Calculated properties

When unstrained CeCuGe (P63/mmc) is measured, the saturation moment per atom is 0.4 μB (powder, 4.2 K, magnetization to 35 T extrapolated to zero field). According to HSE06, CeCuGe (P63/mmc) (+0.8% biaxial strain in the (0001) plane) has a net magnetization of 0.34 Bohr magnetons per atom.